First-principles data

PET-OMat-S+D3(BJ) (machine-learned potential) predicts that hexagonal yttrium oxide in P-3m1 has a mean atomic volume of 13.5 Å³ per atom. As measured, Y2O3 (Ia-3) has a volume of 14.90 Å³/atom (295 K, diffraction).
GGA-PBEsol predicts that cubic strontium ferrate(IV) has a N(E) within ~0.2 eV of E_F of 0.222 states/eV per atom, a DOS spin polarization near E_F of -30.62 %, a G_VRH of 102.2 GPa, a Young's modulus (Voigt–Reuss–Hill average) of 255.8 GPa, an elastic stiffness c11 of 293.8 GPa and an elastic stiffness c12 of 110.1 GPa.
PBE0@PBE predicts that W2TeO9 in Cmmm (+4.5% shear deformation between [001] and [010]) has a calculated electronic band gap of 2.87 eV.
GGA-PBE gives V3IrO6 in R3m (+1.5% biaxial strain parallel to (0001)) an a of 6.168 angstrom, a c of 19.04 angstrom, a ρ of 3.502 g/cc, a ⟨d_NN⟩ of 1.776 angstrom, a distance from oxygen to the closest atom in its first coordination shell of 1.714 angstrom and a longest O bond length in the first coordination shell of 1.851 angstrom.
PBE+D3(BJ) gives WS2 (tungsten disulfide) in P63/mmc (+3.6% biaxial strain parallel to (0001)) a lowest zone-centre optic mode frequency (negative when imaginary) of 26.07 cm^-1, an average electronic part of the relative permittivity of 12.18 and a zero-frequency electronic refractive index (directional average) of 3.490. In the lab, unstrained WS2 (3R, R3m) shows an electronic permittivity of 6.8 (along c, from reflectance at 0.83 um, at liquid-nitrogen temperature). In the lab, unstrained WS2 (layered, uniaxial, P63/mmc) shows a refractive index of 2.44 (at 1550 nm, along c, spectroscopic ellipsometry).
r²SCAN gives Mo2TiSi2C5 in R3m a N(E) within ~0.2 eV of E_F of 0.413 states/eV per atom.
MACE-MPA-0 (machine-learned potential) predicts that Mg6S5Se in P3m1 has an enthalpy of formation of -1.39 eV/atom.
GGA-PBEsol predicts that PtTiSiGe in Pmn21 (+2% uniaxial strain parallel to [100]) (remark: doubtful: the average over energy may be far from the value at the Fermi level itself, and can even change the other way) has a N(E) within ~0.2 eV of E_F of 0.398 states/eV per atom.